First-principles data

Q: What does MACE-MPA-0 (machine-learned potential) give for ZrIr6Al [P4/mmm] (remark: without LO-TO splitting)?
A: The highest optical phonon frequency at Γ is 233 cm^-1.

Q: What does HSE give for In3GaN4 [R-3m] (at 7.5 GPa)?
A: The calculated E_g (direct) is 1.851 eV.

Task: estimate the r²SCAN result for scheelite-type PbWO4 [I41/a].
Answer: CBM effective mass 1.02 m_e

Q: What does rev-vdW-DF2 give for Nb₂WCo₄Ag [Pmmm, no. 47] (keeping the Nb₂WCo₄Ni lattice)?
A: The density of states within about 0.2 eV of the Fermi energy is 0.874 states/eV per atom.

Task: estimate the optPBE-vdW result for 6H-Ba₄Ta₂O₉ [P6₃/m, no. 176] (pressure: 4 GPa).
Answer: harmonic average of the effective mass of holes over crystal directions 2.772 m_e

Task: estimate the vdW-DF-C09 result for Ge₄SSeTe₂ [I-42m, no. 121].
Answer: calculated E_gap 0.0 eV

Task: estimate the MS-B86bl result for WPd₂Pt [I4/mmm, no. 139] (+1.5% isotropic strain within the (001) plane).
Answer: calculated E_gap 0.0 eV

When Se (rhombohedral (Se6 rings), R-3) at ambient pressure is measured, the band gap is 1.9 eV.
Task: estimate the r²SCAN+D3(BJ) result for rhombohedral Se [R-3, no. 148] (pressure: 3 GPa) (remark: doubtful: two programs disagree under rev-vdW-DF2).
Answer: calculated E_gap 1.3 eV

Task: estimate the vdW-DF result for PtLi₅ [C2/m, no. 12] (keeping the PtAu₅ lattice).
Answer: calculated E_gap 0.0 eV

Q: What does vdW-DF-C09 give for MoPd2Cu [I4/mmm]?
A: The calculated E_gap is 0.0 eV.

Q: What does LDA give for BTe [P-3m1, no. 164]?
A: The calculated E_gap is 1.4 eV.

Task: estimate the HSE result for Ir₃Ge [Pm-3m, no. 221] (keeping the Ni₃Ge lattice).
Answer: elastic stiffness c44 447.6 GPa, VRH Poisson's ratio 0.364, longitudinal wave velocity of the polycrystalline aggregate 7.291 km/s, polycrystalline shear wave velocity 3.372 km/s and Debye temperature from elastic constants 508.6 K

Q: What does r²SCAN give for ZrScB₄ [P6/mmm, no. 191]?
A: The density of states within about 0.2 eV of the Fermi energy is 0.229 states/eV per atom.

Q: What does HSE give for CsY2TlTe4 [P-6m2] (+2.4% biaxial strain in the (0001) plane)?
A: The lattice parameter along the a axis is 4.585 Å, the unit cell dimension c is 16.82 Å, the crystallographic density D_x is 5.559 g cm⁻³, the average nearest-neighbor distance is 3.263 Å, the distance from thallium to the closest atom in its first coordination shell is 3.534 Å and the distance from thallium to the furthest atom in its first coordination sphere is 3.534 Å.

Task: estimate the r²SCAN+rVV10 result for CS₂ [P4₂/mnm, no. 136] (pressure: 2 GPa).
Answer: volume 22 A^3/atom

Task: estimate the TM result for BaSnBi₂ [Cmcm, no. 63] (+3% isotropic strain within the (100) plane).
Answer: density of states within about 0.2 eV of the Fermi energy 0.508 states/eV per atom

Q: What does GGA-PBEsol give for A-Ce₂O₃ (under biaxial strain of -4.5% in the (11-20) plane, other dimensions fixed)?
A: The magnetic moment is 0.4 μB/atom.

Task: estimate the SevenNet-0 (machine-learned potential) result for MoPt [Pmma].
Answer: volume 15 A^3/atom

Q: What does GGA-PBEsol give for CoFe₈Pd₃ [P2/m, no. 10]?
A: The density of states within about 0.4 eV of the Fermi energy is 1.075 states/eV per atom, the spin polarisation in the vicinity of the Fermi level is -44.40 % and the largest atomic spin magnetic moment is 2.721 Bohr magnetons.

Task: estimate the AM05 result for RbMg₄PAs₂ [P4/mmm, no. 123].
Answer: lowest q = 0 optical phonon frequency ν_opt (minus sign if imaginary) 34.32 cm^-1

Q: What does r²SCAN give for Sn₄Ge₄SeSTe₆ [P-1, no. 2] (-1.2% isotropic strain within the (001) plane)?
A: The lattice parameter along the a axis is 7.352 Å, the b lattice parameter is 8.442 Å, the unit cell dimension c is 8.655 Å, the crystallographic density D_x is 6.170 g cm⁻³, the average nearest-neighbor distance is 2.872 Å and the distance from sulfur to the closest atom in its first coordination shell is 2.821 Å.

Task: estimate the PBEsol+D3 result for Al₂Te₂S₃ [C2/m, no. 12] (remark: doubtful: it relaxed to a cell whose proportions differ from the given one's by over 8%).
Answer: harmonic average of the effective mass of holes over crystal directions 0.206 m_e

Measurements on C10H18Br2N4S2Sn (P-1) find a = 8.641, b = 7.236, c = 7.337 Å (293 K, X-ray diffraction, on the paper's own axes).
Task: estimate the r²SCAN+D3(BJ) result for C₁₀H₁₈Br₂N₄S₂Sn [P-1, no. 2] (pressure: 2 GPa).
Answer: lattice parameter along the a axis 6.608 Å, b lattice parameter 6.990 Å, unit cell dimension c 8.422 Å, crystallographic density D_x 2.433 g cm⁻³, average nearest-neighbor distance 1.212 Å and distance from carbon to the closest atom in its first coordination shell 1.071 Å

Task: estimate the r²SCAN+D3(BJ) result for C₂H₂N₂S [Pnma, no. 62].
Answer: distance from hydrogen to the furthest atom in its first coordination sphere 1.020 Å

Task: estimate the r²SCAN result for AgBGeS₄ [I-4, no. 82].
Answer: Debye temperature from elastic constants 305.0 K

Task: estimate the SevenNet-l3i5 (machine-learned potential) result for FePt3Ni2 [P1] (P1 order).
Answer: bulk modulus B 184 GPa

Q: What does PET-OMat-S (machine-learned potential) give for In₃Ba₂SrAsSb₂ [Amm2, no. 38] (remark: doubtful: it relaxed to a cell whose proportions differ from the given one's by over 8%; without LO-TO splitting)?
A: The highest optical phonon frequency at Γ is 155 cm^-1.

Experiment gives Bi (phase not stated) a band gap of 0.8 eV (monolayer, planar honeycomb bonded to SiC(0001), topologically nontrivial gap).
Q: What does HSE give for Bi-IV [Cmce, no. 64] (uniaxial [001] strain of +4.5%, laterally clamped)?
A: The calculated E_gap is 0.0 eV.

Q: What does rev-vdW-DF2 give for CS₁₄ [R-3m, no. 166] (pressure: 0.5 GPa)?
A: The calculated E_gap is 2.2 eV.

Task: estimate the r²SCAN result for BaAg₂AlSe₄ [I222, no. 23].
Answer: formation energy -1.0 eV/atom

Q: What does GGA-PBEsol give for VCrGaC [P-3m1, no. 164]?
A: The lowest q = 0 optical phonon frequency ν_opt (minus sign if imaginary) is 100.7 cm^-1.

Q: What does LDA give for SrCu2O3 [Pmmn] (-3% uniaxial strain along [001])?
A: The calculated E_gap is 0.0 eV.